Calculated properties

Compound, Space group, Functional, Calculated minimum direct energy gap [eV], Calculated fundamental gap including spin–orbit effects [eV], observed
GeAs, C2/c, DFT-HSE06, 1.85, 1.80, "GeAs (monoclinic layered, C2/m): band gap 0.8 eV (single crystal, 77 K, scanning tunnelling spectroscopy)"